At the GFN1-xTB (tight binding) level, W2S3Se (space group Cm, monoclinic) (-1.2% equibiaxial strain in (100)) (remark: doubtful: it relaxed to a cell whose proportions differ from the given one's by over 8%) shows a cell volume per atom of 17.0 Å3/atom.

At the optPBE-vdW level, L12 TiPd3 (-1% equibiaxial strain in (111)) shows a cell volume per atom of 15.0 Å3/atom. When unstrained TiPd3 (Pm-3m) is measured, the volume is 13.94 Å³/atom (diffraction).

According to rVV10, TiSn3SSe7 (space group P3m1, trigonal) (pressure: 1 GPa) has a cell volume per atom of 24.8 Å3/atom.

According to r2SCAN, Hg7S2Te5 (space group R3m, rhombohedral) (pressure: 0.5 GPa) has a cell volume per atom of 32.4 Å3/atom.

At the optPBE-vdW level, CSe2 (space group P42/mnm) shows a cell volume per atom of 32.8 Å3/atom.

At the LAK level, Mo2WSi3C6 (space group P3m1) shows a cell volume per atom of 11.7 Å3/atom.

At the HSE06 level, corundum-type Mg4Ta2O9 (+0.75% equibiaxial strain in (0001)) shows a cell volume per atom of 10.9 Å3/atom. Experiment gives unstrained Mg4Ta2O9 (P-3c1) a volume of 10.82 Å³/atom (diffraction).

According to LDA, Sr3Al2Cd4 (space group C2/m, monoclinic) has a cell volume per atom of 25.8 Å3/atom.

According to rVV10, C10H14O4Pt (space group P-1, triclinic) (-0.8% equibiaxial strain in (001)) has a cell volume per atom of 9.1 Å3/atom. Experiment gives unstrained C10H14O4Pt (P-1) a volume of 9.54 Å³/atom (200 K, diffraction).

According to PET-MAD-S 1.6 (machine-learned potential), Fr3RbCu4 (space group Pmmm, orthorhombic) has a cell volume per atom of 40.2 Å3/atom.

According to SG4, Ag2ZnGeSe3Te (space group Cm) has a cell volume per atom of 25.4 Å3/atom.

According to r2SCAN+rVV10, Hf4CAs (space group I4_1md, tetragonal) has a cell volume per atom of 19.5 Å3/atom.